Computed values

[RPBE] PtCoB2 (space group I-4m2, no. 119): average DOS within approximately ±0.2 eV of the Fermi level = 0.291 states/eV per atom
[GGA-PBEsol] yttrium trihydride (space group Fm-3m, no. 225), ε_biax = +2.4% in the (001) plane: average DOS within approximately ±0.2 eV of the Fermi level = 0.076 states/eV per atom, ΔE vs. the undeformed cell = 0.982 meV/atom, average in-plane normal stress (+ tensile, − compressive) = 1.482 GPa
[LDA] titanium phosphide (space group Fm-3m, no. 225): average DOS within approximately ±0.2 eV of the Fermi level = 0.604 states/eV per atom, average Fermi velocity = 5.382 10⁵ m/s, shear modulus (VRH average) = 92.88 GPa, VRH Young's modulus = 231.7 GPa, elastic stiffness coefficient c11 = 374.3 GPa, elastic stiffness coefficient c12 = 42.28 GPa
[r²SCAN] Ni4ZnPb (space group P-6m2, no. 187) (remark: doubtful): average DOS within approximately ±0.2 eV of the Fermi level = 0.639 states/eV per atom
[GGA-PBE] B2 NiMn: average DOS within approximately ±0.2 eV of the Fermi level = 0.760 states/eV per atom, average Fermi velocity = 3.256 10⁵ m/s, spin polarisation in the vicinity of the Fermi level = -63.24 %, highest spin moment of any atom = 3.520 μ_B
[GGA-PBEsol] PtPdSi2 (space group Pmn2_1, no. 31): average DOS within approximately ±0.2 eV of the Fermi level = 0.255 states/eV per atom
[GGA-PBE] PtNi3 (space group P2/m), at 4 GPa: average DOS within approximately ±0.2 eV of the Fermi level = 1.388 states/eV per atom, average Fermi velocity = 2.779 10⁵ m/s, spin polarisation in the vicinity of the Fermi level = -54.33 %, highest spin moment of any atom = 0.687 μ_B
[GGA-PBEsol] ordered GaSn0.75Ge0.25 (space group I-42m, no. 121) (remark: doubtful): average DOS within approximately ±0.2 eV of the Fermi level = 0.441 states/eV per atom
[optB88-vdW] Heusler MnNi2Ge (space group Fm-3m), -3% uniaxial strain along [001]: average DOS within approximately ±0.2 eV of the Fermi level = 0.690 states/eV per atom, average Fermi velocity = 3.854 10⁵ m/s, spin polarisation in the vicinity of the Fermi level = -25.64 %, highest spin moment of any atom = 3.247 μ_B
[RPBE] BiAlPAs (space group Pmm2, no. 25) (remark: doubtful): average DOS within approximately ±0.2 eV of the Fermi level = 0.160 states/eV per atom
[RPBE+D3] Na2InSn (space group P6_3/mmc, no. 194): average DOS within approximately ±0.2 eV of the Fermi level = 0.515 states/eV per atom
[GGA-PBE] ordered Zr0.5Ti0.5Si0.75Ge0.25 (space group Pm, no. 6), ε_biax = +1.2% in the (100) plane: average DOS within approximately ±0.2 eV of the Fermi level = 0.375 states/eV per atom, ΔE vs. the undeformed cell = 3.640 meV/atom, average in-plane normal stress (+ tensile, − compressive) = 2.945 GPa
[GGA-PBE] MoCo2Ni (space group Pmm2, no. 25): average DOS within approximately ±0.2 eV of the Fermi level = 1.184 states/eV per atom, average Fermi velocity = 2.432 10⁵ m/s, spin polarisation in the vicinity of the Fermi level = -20.95 %
[GGA-PBEsol] Fe5Ni3 (space group C2, no. 5), -4.5% strain along [010], no Poisson relaxation: average DOS within approximately ±0.2 eV of the Fermi level = 1.030 states/eV per atom, spin polarisation in the vicinity of the Fermi level = -10.64 %, highest spin moment of any atom = 2.400 μ_B, σ_uniaxial (tensile > 0) = -13.99 GPa
[GGA-PBEsol] TiTa2NbC4 (space group P2/m): average DOS within approximately ±0.2 eV of the Fermi level = 0.339 states/eV per atom
[GGA-PBEsol] CrFeP2 (space group P-3m1, no. 164): average DOS within approximately ±0.2 eV of the Fermi level = 0.694 states/eV per atom, average Fermi velocity = 2.261 10⁵ m/s
[LDA] ScInAl2As4 (space group I4/mmm, no. 139): average DOS within approximately ±0.2 eV of the Fermi level = 0.408 states/eV per atom
[GGA-PBEsol] ZrMoP2 (space group Imm2, no. 44): average DOS within approximately ±0.2 eV of the Fermi level = 0.283 states/eV per atom, average Fermi velocity = 2.676 10⁵ m/s
[GGA-PBEsol] CSi2 (space group Imm2, no. 44): average DOS within approximately ±0.2 eV of the Fermi level = 0.133 states/eV per atom
[GGA-PBEsol] Ni4AuCuSn2 (space group R-3m, no. 166), +4.5% biaxial strain in (0001), no Poisson relaxation: average DOS within approximately ±0.2 eV of the Fermi level = 0.587 states/eV per atom, ΔE vs. the undeformed cell = 59.00 meV/atom, average in-plane normal stress (+ tensile, − compressive) = 13.82 GPa
[LDA] ruthenium aluminide (space group P-6m2, no. 187), same cell size and shape as RuIr: average DOS within approximately ±0.2 eV of the Fermi level = 0.790 states/eV per atom
[GGA-PBE] platinum (space group Fm-3m, no. 225): average DOS within approximately ±0.2 eV of the Fermi level = 1.870 states/eV per atom, average Fermi velocity = 4.133 10⁵ m/s, orientationally averaged unscreened plasma frequency = 8.498 eV, ρ × λ (directional average) = 3.584 10⁻¹⁶ Ω m²; vs experimental value: plasma energy = 5.15 eV (Drude fit by eye to infrared optical constants)
[r²SCAN] TiWCu6 (space group Pmm2, no. 25): average DOS within approximately ±0.2 eV of the Fermi level = 0.359 states/eV per atom
[optB88-vdW] 1T-MoTe2 (space group P-3m1), at 1 GPa: average DOS within approximately ±0.2 eV of the Fermi level = 0.388 states/eV per atom, average Fermi velocity = 3.350 10⁵ m/s
[r²SCAN] niobium diselenide, sheet, in-plane strain: +1.2%, biaxial: average DOS within approximately ±0.2 eV of the Fermi level = 0.931 states/eV per atom, ΔE vs. the undeformed cell = 3.702 meV/atom, average in-plane stress (tensile positive) = 1.494 N/m
[GGA-PBE] RuCoCu2 (space group Fm-3m), on the lattice of RuCoAl2: average DOS within approximately ±0.2 eV of the Fermi level = 1.062 states/eV per atom, average Fermi velocity = 2.554 10⁵ m/s, spin polarisation in the vicinity of the Fermi level = -46.76 %, highest spin moment of any atom = 1.789 μ_B, orientationally averaged unscreened plasma frequency = 4.337 eV, ρ × λ (directional average) = 8.757 10⁻¹⁶ Ω m²
[r²SCAN] PtNi2Si6 (space group P-3m1, no. 164): average DOS within approximately ±0.2 eV of the Fermi level = 0.277 states/eV per atom
[GGA-PBEsol] PdNi3Si4 (space group Pm, no. 6), uniaxial strain ε = +3.6% along [001]: average DOS within approximately ±0.2 eV of the Fermi level = 0.316 states/eV per atom, ΔE vs. the undeformed cell = 6.334 meV/atom, σ_uniaxial (tensile > 0) = 4.652 GPa
[revPBE] TiW (space group P4/mmm, no. 123): average DOS within approximately ±0.2 eV of the Fermi level = 1.121 states/eV per atom, average Fermi velocity = 4.068 10⁵ m/s, spin polarisation in the vicinity of the Fermi level = 1.15 %, highest spin moment of any atom = 0.307 μ_B
[r²SCAN] TiTaW6 (space group Pmmm): average DOS within approximately ±0.2 eV of the Fermi level = 0.505 states/eV per atom
[WC] TiSnSe4, sheet (remark: doubtful): average DOS within approximately ±0.2 eV of the Fermi level = 0.236 states/eV per atom
[GGA-PBE] Fe2AlB2 MAB phase: average DOS within approximately ±0.2 eV of the Fermi level = 0.342 states/eV per atom, spin polarisation in the vicinity of the Fermi level = -5.10 %, highest spin moment of any atom = 1.620 μ_B; vs experimental value: ordered moment = 1.22 μB (for Fe, 5 K, SQUID saturation magnetization per Fe atom)